InGaAl2N4 (Pm, #6), N_i[0], cell size N_atoms = 32; HSE06@PBE (remark: doubtful); calculated widest gap near the Fermi level 1.745 eV
InGaP2 (Pm, #6), Vac_Ga[0] (site 3 of 3), cell size N_atoms = 24; optB88-vdW; calculated widest gap near the Fermi level 0.664 eV; calculated gap between filled and empty levels 0.000 eV [measured: InGaP2 (phase not stated): band gap = 1.83 eV (p-type layer in tandem cell)]
GeSi5 (P-1, #2); PBE+rVV10L; calculated widest gap near the Fermi level 0.507 eV; calculated gap between filled and empty levels 0.507 eV
In4GaSc3N8 (P3m1); AM05; calculated widest gap near the Fermi level 0.892 eV; calculated gap between filled and empty levels 0.892 eV
Na2H6SeSO10 (P1, #1), Pb_Na (site 1 of 2), 1/4 substitution; PBEsol+D3(BJ); calculated widest gap near the Fermi level 2.179 eV; calculated gap between filled and empty levels 0.853 eV
HfTi3O8 (Cm, #8), Bi_Ti (site 1 of 3), 1/9 substitution; PBEsol; calculated widest gap near the Fermi level 1.231 eV; calculated gap between filled and empty levels 0.088 eV
SiO2 (C2, #5); WC; calculated widest gap near the Fermi level 5.876 eV; calculated gap between filled and empty levels 5.876 eV [measured: SiO2 (hexagonal, P3121): band gap = 8.9 eV (direct)]
KRbSn2O3 (R-3m, #166), Sb_Sn, 1/8 substitution; PBEsol+D3; calculated widest gap near the Fermi level 0.855 eV; calculated gap between filled and empty levels 0.000 eV
Mo2Se3Te (P3m1, #156); HSE06; calculated widest gap near the Fermi level 1.118 eV; calculated gap between filled and empty levels 1.118 eV [measured: Mo2Se3Te (alloy, P63/mmc): optical gap = 1.42 eV (1 layer, photoluminescence peak)]
Mo3WS5Se3 (P3m1, #156), S_Se[0] (site 2 of 3), cell size N_atoms = 36; GFN1-xTB (tight binding) (remark: doubtful: it relaxed to a cell whose proportions differ from the given one's by over 8%); calculated widest gap near the Fermi level 0.733 eV; calculated gap between filled and empty levels 0.733 eV
demicheleite-(I) (BiSI) (Pnma); HSE06; calculated widest gap near the Fermi level 2.415 eV; calculated gap between filled and empty levels 2.415 eV [measured: band gap = 1.59 eV]
Li2SnWO6 (R3, #146); HSE06@PBE; calculated widest gap near the Fermi level 4.517 eV; calculated gap between filled and empty levels 4.517 eV
SrCaAu4O8 (I-4); PBEsol0; calculated widest gap near the Fermi level 4.049 eV; calculated gap between filled and empty levels 4.049 eV
CdZnS2 (P3m1, #156), Vac_Cd[0] (site 3 of 4), cell size N_atoms = 48; SCAN (remark: doubtful: the moment doesn't fit the electron count, so bands are partly filled on this k-mesh); calculated widest gap near the Fermi level 1.311 eV; calculated gap between filled and empty levels 0.000 eV
Li3GaAl2O6 (C2/m, #12), Li_Al[0], cell size N_atoms = 36; PBE+D3; calculated widest gap near the Fermi level 4.967 eV; calculated gap between filled and empty levels 0.000 eV
SrMg2N2 (P-3m1, #164); B3LYP; calculated widest gap near the Fermi level 3.358 eV; calculated gap between filled and empty levels 3.358 eV